Computed values

Formula; Space group; Case; experimental value; Method; net magnetization [μB/atom]
UCuP2; I4/mmm; +1.5% biaxial strain in the (001) plane; UCuP2 (I4/mmm): net moment = 0.245 μB/atom (by magnetic measurements, on a single crystal); r2SCAN; 0.5
Pt2VTa5; P-4m2, no. 115; ferromagnetic order; -; WC; 0.0
NiRh2; P-3m1, no. 164; -; -; PBEsol; 0.2
Rh2USi2; P4/nmm, no. 129; -; -; HSE06; 0.5
cubic perovskite NpBaO3; -; -; -; PBEsol+U; 0.6
Sr3Ru2O7; I4/mmm; -; -; TPSS; 0.3
CuS2O7; P-1, no. 2; under 9 GPa pressure; -; HSE06; 0.1
SrCaIrGaO6; Cm; +2% uniaxial strain along [001], other dimensions held; -; PBEsol; 0.2
Au2MnLi; Fm-3m, no. 225; spin-parallel state; -; BEEF-vdW; 1.1
MnAuSe4; P2/m; spins up-up-down; -; HSE06; 0.2
ilmenite TiNiO3; R-3, no. 148; -; saturation moment per atom = 0.446 μB (in a saturating field, 1.5 K, pulsed-field magnetisation); vdW-DF2; 0.4
L10 FeNi; -; -; Fe0.5Ni0.5 (alloy, Fm-3m): saturation moment per atom = 1.65 μB (magnetisation); r2SCAN; 1.8
NiPdPt2Co2; P4mm, no. 99; -1.5% isotropic strain within the (001) plane; -; PBEsol; 0.9
C6H18Cr2N12; R-3, no. 148; +1.6% uniaxial deformation along [1-100]; -; vdW-DF-C09; 0.2
WCoNi6; P4/mmm; -; -; HSEsol; 0.4
Eu2GeN2O2; P-3m1, no. 164; -; -; TM; 1.7
wolframite-type WFeO4; -; -; -; MVS; 0.7
B2 CoTi; -; -; -; LDA; 0.0
Co7W; Fm-3m, no. 225; -; -; PBEsol+SOC; 1.0
SnRu3Cr2; P4/mmm, no. 123; -; -; PBEsol; 0.5
PuB12; Fm-3m, no. 225; -; -; HSE12s; 0.3
Pd6MnTa; P4/mmm, no. 123; under 10 GPa pressure; -; HSE06; 0.6
V2O5; I4/mmm; on the lattice of Nb2O5; -; PBEsol; 0.0
Ni2PdPt2Fe2; C2/m, no. 12; +0.5% uniaxial deformation along [001]; -; PBEsol; 1.2